Crystal & Symmetry & Method & Calculated electronic band gap [eV] & observed \\
\hline
fluorite-type lead difluoride & - & HSE & 5.71 & band gap = 5.0 eV (cubic) \\
Ca1 P2 Se6 Sn1 & #146 & HSE & 2.20 & - \\
LuOI & C2/m & HSE & 4.23 & - \\
K2 O9 S2 Zn2 & #79 & HSE & 3.98 & - \\
Ca1 Ge1 Mg1 & #129 & HSE & 0.50 & - \\
Au1 K1 S2 & #127 & r²SCAN+rVV10 & 1.20 & - \\
Ca1 Ge4 Mg3 P8 & #81 & r²SCAN & 1.53 & - \\
delta-Pd2Al3 & - & r²SCAN & 0.00 & - \\
anti-Ruddlesden–Popper Ba4As2O & - & G0W0 with spin-orbit coupling & 1.55 & - \\
Cs3 H3 Pt1 & #123 & r²SCAN+rVV10 & 1.65 & - \\
enargite-type copper selenophosphate & - & HSE & 1.10 & band gap = 1.35 eV (optical band gap) \\
Ag1 H1 S1 & #160 & HSE & 1.76 & - \\
RbHSe & Pmc21 & DD-RSH-CAM with spin-orbit coupling & 4.95 & - \\
HfSeS & F-43m & HSE & 0.99 & - \\
matlockite (PbClF) & P4/nmm & DD-r²SCANH with spin-orbit coupling & 5.03 & band gap = 5.2 eV (single crystal, reflection spectroscopy) \\
La2 Mg1 O6 Pt1 & #14 & r²SCAN & 2.60 & - \\
Cu1 Ge2 In1 P4 & #121 & r²SCAN & 0.00 & - \\
Br2 Mo1 O4 Zn2 & #5 & HSE & 4.97 & - \\
In3TeI & Cmcm & HSE & 0.00 & - \\
Mg3 Na1 Rb1 Te4 & #3 & r²SCAN+rVV10 & 2.40 & - \\
Ba1 P2 S6 Sn1 & #4 & HSE & 3.36 & - \\
Al2 Ca3 F14 Na2 & #199 & HSE & 9.60 & - \\
Cs1 O2 Sc1 & #33 & HSE & 5.30 & - \\
Li1 Se3 Sn2 & #12 & r²SCAN+rVV10 & 0.00 & - \\
Ag1 Na1 Pb5 & #123 & r²SCAN+rVV10 & 0.00 & - \\
ordered InI0.5Br0.5 & #225 & HSE & 1.23 & - \\
ZrNiPt2 & Cmcm & r²SCAN & 0.00 & - \\
Ba2 Mg1 Mo1 O6 & #225 & an optimally tuned hybrid with spin-orbit coupling & 3.99 & band gap = 2.7 eV (powder, diffuse reflectance) \\
cubic caesium tin bromide & - & HSE & 0.68 & - \\
mercury(I) tungstate & #15 & HSE & 2.71 & - \\
As3 Cd1 K1 O6 & #146 & GW (G₀W₀@r²SCAN) & 5.19 & - \\
As1 Ca3 P1 & #148 & HSE & 2.04 & - \\